{"formula": "cobalt(II) chloride", "sg": "C2/m", "xc": "rVV10", "highest zone-centre vibration of the computed cell [cm⁻¹]": 254.5, "largest spin moment on one atom [μB]": 2.475, "lab value": "CoCl2 (rhombohedral, R-3m): ordered moment 3.1 μB (for Co, neutron diffraction)"}
{"formula": "calcite-type barium carbonate", "xc": "PBEsol+D3", "calculated band gap [eV]": 4.32}
{"formula": "Nb2O5", "sg": "Cmmm", "xc": "r2SCAN+rVV10", "formation energy [eV per atom]": -2.89, "lab value": "Nb2O5 (phase not stated): formation enthalpy -463.2 kcal/mol, or -2.869 eV/atom (298 K)"}
{"formula": "ordered Sn0.125Si0.375Ge0.5", "sg": "R3m", "case": "(10-10) in-plane biaxial strain of -1.2%", "xc": "GGA-PBEsol", "volume [Å³ per atom]": 23.1}
{"formula": "Sc2In3AlN6", "sg": "Pm", "case": "-2% uniaxial strain along [100]", "xc": "HSE", "calculated smallest direct gap [eV]": 2.915}
{"formula": "ordered Sc0.5In0.5N", "sg": "R-3m", "xc": "GGA-PBE", "hole mass (harmonic mean over directions) [m_e]": 0.420}
{"formula": "TiZr2", "sg": "P63/mmc", "xc": "r²SCAN", "net magnetic moment [μB per atom]": 0.85}
{"formula": "carbon", "case": "two-dimensional structure, uniaxially strained in-plane by -1%, normal to a shortest lattice vector", "xc": "GGA-PBE", "lowest optical phonon at the zone centre (negative if imaginary) [cm⁻¹]": 874.0}
{"formula": "CoAl3", "sg": "Pm-3m", "xc": "r²SCAN", "lowest optical phonon at the zone centre (negative if imaginary) [cm⁻¹]": 161.5}
{"formula": "Ni3Cu3Sn2", "sg": "Pm", "case": "(001) in-plane biaxial strain of +1.5%", "xc": "DFT-LDA", "calculated band gap [eV]": 0.00}
{"formula": "NbWCr2N2", "sg": "P4/nmm", "case": "(100) in-plane biaxial strain of +1.5%", "xc": "r²SCAN", "volume [Å³ per atom]": 11.1}
{"formula": "B3AlN2P2", "sg": "P3m1", "xc": "GGA-PBEsol", "volume [Å³ per atom]": 10.1}
{"formula": "AgGaOSe", "sg": "Pmm2", "xc": "DFT-LDA", "density of states within about 0.2 eV of the Fermi level [states/eV per atom]": 0.304, "mean Fermi velocity [10⁵ m/s]": 5.371}
{"formula": "CoNiSi4", "sg": "P4/mmm", "case": "(001) in-plane biaxial strain of -4.5%, no out-of-plane cell relaxation", "xc": "GGA-PBEsol", "remark": "without LO-TO splitting", "highest zone-center phonon frequency [cm⁻¹]": 486}
{"formula": "Y2MnP3", "sg": "P63/mmc", "xc": "GGA-PBE", "net magnetic moment [μB per atom]": 0.00}
{"formula": "CaTmCo7", "sg": "R-3m", "xc": "GGA-PBE", "lattice constant a [Å]": 5.008, "lattice constant c [Å]": 35.47}
{"formula": "Fe3Co3Pt2", "sg": "Pmmm", "case": "+0.75% uniaxial strain along [100]", "xc": "GGA-PBEsol", "net magnetic moment [μB per atom]": 1.76}
{"formula": "vanadium monoxide", "sg": "Pm-3m", "xc": "WC", "volume [Å³ per atom]": 9.7, "lab value": "VO (Fm-3m): volume 8.57 Å³/atom (diffraction)"}
{"formula": "Pb2TiNbO6", "sg": "P4/mmm", "xc": "PET-OMat-S (machine-learned potential)", "volume [Å³ per atom]": 13.3}
{"formula": "zircon-type yttrium phosphate", "case": "+2.25% [100]/[001] shear strain", "xc": "GGA-PBEsol", "remark": "without LO-TO splitting", "highest zone-center phonon frequency [cm⁻¹]": 1037, "lab value": "unstrained YPO4 (I41/amd): highest zone-centre phonon 1056 cm⁻¹ (295 K, micro-Raman)"}
{"formula": "Sn2Bi2SeTe4", "sg": "Cm", "xc": "PET-MAD-S 1.6 (machine-learned potential)", "volume [Å³ per atom]": 34.6}
{"formula": "Mg3CdZn2O6", "sg": "P3m1", "case": "external pressure of 7.5 GPa", "xc": "HSE06@PBE", "calculated band gap [eV]": 3.46}
{"formula": "beta-brass (CuZn)", "xc": "GGA-PBE", "bulk modulus [GPa]": 114, "lab value": "bulk modulus 116 GPa"}
{"formula": "ordered ZnS0.5Se0.5", "sg": "P3m1", "case": "(0001) in-plane biaxial strain of +1%, no out-of-plane cell relaxation", "xc": "GGA-PBE", "hole mass (harmonic mean over directions) [m_e]": 0.315, "energy relative to the unstrained cell [meV/atom]": 1.980, "mean in-plane stress, positive in tension [GPa]": 1.422}